With r²SCAN+rVV10, we obtain for V2MoO8 (No. 1) an average volume per atom of 15.7 Å³ per atom. In experiments on V2MoO8 (Cmm2), the volume is 13.18 Å³/atom (diffraction).

Calculations on LuThO2N (No. 156) with HSE06 yield an average volume per atom of 14.9 Å³ per atom.

Calculations on CsInH2 (No. 63) with evGW0 from PBE yield a minimum direct band gap (evGW0) of 1.89 eV.

With r2SCAN, we obtain for layered Li2MnO3 (No. 12) a rigidity modulus of 91 GPa and a Young's modulus of 220 GPa.